PBE run on BrClF2Pb2 in P4mm, +3% uniaxial strain parallel to [100] finished: c-axis lattice parameter = 7.617 Å, density ρ = 6.986 g/cc, mean nearest-neighbour distance = 2.765 Å, minimum distance from Pb to its nearest neighbors = 2.521 Å, longest Pb bond length in the first coordination shell = 2.639 Å, average lateral strain = -1.356 %
PBE+D3(BJ) run on TaWS4 in P-6m2, +1.6% uniaxial strain along [11-20] finished: c-axis lattice parameter = 12.01 Å, density ρ = 7.470 g/cc, mean nearest-neighbour distance = 2.432 Å, minimum distance from W to its nearest neighbors = 2.417 Å, longest W bond length in the first coordination shell = 2.431 Å, average lateral strain = -0.295 %
r2SCAN run on Mg2TiSiO6 in R3, +1.6% biaxial strain in the (10-10) plane finished: c-axis lattice parameter = 13.77 Å, density ρ = 3.792 g/cc, mean nearest-neighbour distance = 1.861 Å, minimum distance from Mg to its nearest neighbors = 2.024 Å, longest Mg bond length in the first coordination shell = 2.207 Å, relative change in the (10-10) interplanar spacing = -0.976 %
PBE run on AgSb3Zr5 in P63/mcm, -0.8% uniaxial strain parallel to [11-20] finished: c-axis lattice parameter = 5.906 Å, density ρ = 7.965 g/cc, mean nearest-neighbour distance = 2.907 Å, minimum distance from Sb to its nearest neighbors = 2.952 Å, longest Sb bond length in the first coordination shell = 3.105 Å, average lateral strain = 0.203 %
r2SCAN run on CoO2Pt in R-3m, -4.5% uniaxial strain parallel to [11-20] finished: c-axis lattice parameter = 17.96 Å, density ρ = 11.82 g/cc, mean nearest-neighbour distance = 1.912 Å, minimum distance from Pt to its nearest neighbors = 2.005 Å, longest Pt bond length in the first coordination shell = 2.005 Å, average lateral strain = 1.196 % [experiment: unstrained CoO2Pt (delafossite 3R, R-3m): c = 17.808 Å (300 K, hexagonal setting, x-ray diffraction)]
PBE run on HfMoN2 in P-3m1, -0.8% biaxial strain in the (10-10) plane finished: c-axis lattice parameter = 5.761 Å, density ρ = 11.50 g/cc, mean nearest-neighbour distance = 2.221 Å, minimum distance from Mo to its nearest neighbors = 2.209 Å, longest Mo bond length in the first coordination shell = 2.211 Å, relative change in the (10-10) interplanar spacing = 0.573 %
PBE run on In2S3 in R-3c, -1% biaxial strain in the (10-10) plane finished: c-axis lattice parameter = 17.70 Å, density ρ = 4.763 g/cc, mean nearest-neighbour distance = 2.578 Å, minimum distance from S to its nearest neighbors = 2.574 Å, longest S bond length in the first coordination shell = 2.746 Å, relative change in the (10-10) interplanar spacing = 1.032 % [experiment: unstrained In2S3 (R-3c): a = 6.561, c = 17.57 Å (diffraction); unstrained In2S3 (β, I41/amd): density 4.613 g/cm³ (single crystal)]
PBE+D3(BJ) run on S4VW in P-6m2, -3% biaxial strain parallel to (10-10) finished: c-axis lattice parameter = 11.50 Å, density ρ = 6.250 g/cc, mean nearest-neighbour distance = 2.352 Å, minimum distance from V to its nearest neighbors = 2.318 Å, longest V bond length in the first coordination shell = 2.343 Å, relative change in the (10-10) interplanar spacing = 0.826 %